[HSE06] S6SnZr2 in #12: calculated bandgap = 1.5 eV
[revTPSS] Hf2Rh in #140: density of electronic states g(E) within roughly 0.2 eV on either side of the Fermi level = 1.215 states/eV per atom
[MS-PBEl] MgOSc2Y in #123: enthalpy of formation = -1.2 eV per atom
[mBEEF] Ti6CoSe2 in P-62m: atomic volume = 15 Å3/atom
[r²SCAN] In2S2Te in Cc: hole conductivity effective mass (directional harmonic mean) = 0.673 m_e, highest zone-center phonon frequency of the computed cell = 346.1 cm^-1
[r²SCAN] NbTa4 in #2: density of electronic states g(E) within roughly 0.4 eV on either side of the Fermi level = 1.298 states/eV per atom
[r2SCAN+SOC] Y2SiS in R-3m: density of electronic states g(E) within roughly 0.2 eV on either side of the Fermi level = 0.232 states/eV per atom, ⟨v_F⟩ = 4.717 10⁵ m/s
[r²SCAN] MgHgGe2As4 in I-4, +2.4% uniaxial strain along [001], other dimensions held (remark: without LO-TO splitting): highest Γ-point phonon frequency = 286 cm^-1
[PET-OMAD-S (machine-learned potential)] Au3Bi2CsKNa in #160: atomic volume = 30 Å3/atom
[MACE-MPA-0 (machine-learned potential)] As2O3 in #159, under 10 GPa pressure: atomic volume = 13 Å3/atom [experiment: As2O3 (P21/c) at ambient pressure: volume = 15.30 Å³/atom (diffraction)]
[RPA@r2SCAN] BiCdF6Li in #143: enthalpy of formation = -2.6 eV per atom
[HSE06] SeZr in #194 (remark: doubtful: it includes the strain energy of another functional's geometry): ΔE relative to P-6m2 = 113.5 meV atom⁻¹